Computed values

At the the study of a defect (r2SCAN, against HSE06's band edges) level, a Sb substitutional on Zr (SbZr) in cubic zirconium tungstate (ZrW<sub>2</sub>O<sub>8</sub>) (P2<sub>1</sub>3) shows a defect's formation energy in mid-gap, under the growth that favours it of 0.17 eV.

At the r²SCAN level, brannerite-type zinc metavanadate shows a bulk modulus of 61 GPa. In the lab, it shows a bulk modulus of 129 GPa (monoclinic ambient phase, 300 K, high-pressure synchrotron powder XRD).

According to HSE06, rhombohedral Sr<sub>2</sub>SbCl (R-3m) has a volume of 35 Å³/atom.

At the r²SCAN level, the (110) surface of MgGaAlSe4 (I-4) shows a surface energy of 0.6 J/m2.

According to HSE06, CdZn2Se3 (Cc) has a theoretical least direct gap of 2.07 eV and a theoretical band gap with spin-orbit coupling of 1.94 eV.

According to r²SCAN, Ag7TaS6 (Pc) has a density of 6.26 g/cm³, an energy above competing phases of 8 meV/atom and a cohesive energy of 3.64 eV/atom.

According to r2SCAN+rVV10, hexagonal KCaPt<sub>6</sub>B<sub>2</sub> (P6/mmm) has a volume of 15 Å³/atom.

According to a search for hops corrected in HSE06 (with a learned potential, which alone relaxed some or all structures), trigonal SrSi<sub>4</sub>O<sub>9</sub> (P321) (remark: here with no correction for the supercell's size) has a migration barrier for interstitial Cu along the easiest path, by HSE06 of 1.171 eV.

According to r2SCAN+U, orthorhombic SrCuO<sub>2</sub> has a theoretical least direct gap of 1.83 eV and a theoretical band gap with spin-orbit coupling of 1.81 eV. Experiment gives it an optical gap of 1.42 eV (roughly, for light polarised along the Cu–O chains, at 300 K, by optical absorption and photoreflectance, on a single crystal).

According to r2SCAN with the RPA's correction, a neutral Pd vacancy (VPd) in tetragonal TiPd<sub>2</sub> (I4/mmm) has an energy of a vacancy of Pd with the RPA's correction of 1.94 eV.

At the r2SCAN+rVV10 level, a neutral Au vacancy (VAu) in cubic Sm<sub>3</sub>Au<sub>3</sub>Sb<sub>4</sub> (I-43d) (remark: 4f moments left out) shows a change of the net moment by a vacancy of 0.00 μB.

According to r2SCAN+rVV10, harmonic, rhombohedral Ba<sub>2</sub>Ag<sub>2</sub>Te<sub>3</sub> (R-3m) has a lowest optical phonon at Γ (negative if imaginary) by r2SCAN of 19 cm⁻¹, a highest phonon at Γ without the LO shift by r2SCAN of 138 cm⁻¹, a lowest phonon among the waves that double the cell (negative if imaginary) by r2SCAN of -14 cm⁻¹, a most imaginary phonon (negative, or 0 if there is none) by r2SCAN of -14 cm⁻¹ and a top of the phonon spectrum by r2SCAN of 146 cm⁻¹.

According to r²SCAN, hexagonal ScFeGe (P-62m) (ISPIN = 1) has a density of 6.39 g/cm³, a cohesive energy of 4.58 eV/atom and a states at Fermi level of 0.37 per eV per atom.

At the r²SCAN level, Li3Ag3Sn2 (R3m) shows a theoretical band gap of 0.0 eV.

At the PBEsol level, N as a dilute alloying solute in trigonal ZrAl<sub>4</sub>C<sub>4</sub> (P-3m1) shows a heat of solution of N on C's site of -3.41 eV, a heat of solution of N on C's site at saturation of -0.64 eV and a change of volume by one atom of N on C's site of -3.4 Å³.

According to r²SCAN, Ag2ZnSiSe3S (Cm) has a volume of 23 Å³/atom.

At the r²SCAN level, a (100)-oriented monoclinic Cu<sub>3</sub>Sn<sub>4</sub> surface (C2/m) shows an adsorption energy of whole NH3 in r2SCAN of -0.21 eV.

At the r²SCAN level, a neutral O vacancy in Ag2InGaO4 (P2/m) shows a change of the net moment by a vacancy of 0.00 μB.

At the the study of a defect (r2SCAN+rVV10, against HSE06's band edges, with one trapped carrier's self-interaction removed) level, an As substitutional on Se (AsSe) in tetragonal ordered Mg<sub>0.4</sub>Cd<sub>0.6</sub>Se (I-4m2) shows a defect's formation energy in mid-gap, under the growth that favours it of 0.93 eV.

At the the study of a defect (r2SCAN, against HSE06's band edges, with one trapped carrier's self-interaction removed) level, an In substitutional on Si (InSi) in 3C-carborundum (F-43m) shows a defect's formation energy in mid-gap, under the growth that favours it of 3.71 eV.

According to r²SCAN, a (100)-oriented orthorhombic Mo<sub>2</sub>BeB surface (Amm2) has a work function of 3.6 eV.

At the r²SCAN level, a dilute Be solute in Ti3C (Immm) shows a heat of solution of Be of 1.36 eV, a heat of solution of Be at saturation of 1.73 eV and a change of volume by one atom of Be of -7.7 Å³.

At the r2SCAN+rVV10 level, monoclinic LaAsO<sub>3</sub> (P2<sub>1</sub>/c) shows a density-of-states mass of the electrons of 3.22 mₑ, a density-of-states mass of the holes of 9.34 mₑ, an electrons' least distance to the next band, among the states near their edge of 0.00 eV, an electron mass in the lightest direction of 1.57 mₑ, an electron mass in the heaviest direction of 2.56 mₑ and a distance from the electrons' edge to the other spin's of 0.00 eV.

According to PBEsol, orthorhombic HfPtSi (Pnma) has a net moment of 0.0 μB/atom.